Computed values

HSE06 gives MgGeN₂ in R3̄m, No. 166 (under biaxial strain of +1.5% in the (101̄0) plane) a calculated smallest direct gap of 4.062 eV. In experiments on MgGeN2 (Pna21), the band gap is 4.28 eV (film, optical transmittance).

HSE06 predicts that ZnCaOSe in P6₃mc, No. 186 has a calculated smallest direct gap of 3.151 eV.